{"compound": "CrVO4-type TiPO₄", "observed": "volume 11.09 Å³/atom (diffraction)", "method": "HSE", "volume per atom [Å^3/atom]": 11}
{"compound": "BiGaO3", "space_group": "R3c", "method": "r²SCAN", "K0 [GPa]": 117}
{"compound": "K₄AuTlSn₃ intermetallic", "space_group": "Cc", "method": "r²SCAN", "ΔEf [eV/atom]": -0.4}
{"compound": "K₃BP₂", "space_group": "P4₂/mnm", "method": "DD-RSH-CAM", "calculated difference between the lowest direct and fundamental band gaps (E_dir − Eg) in DD-RSH-CAM [eV]": 0.03}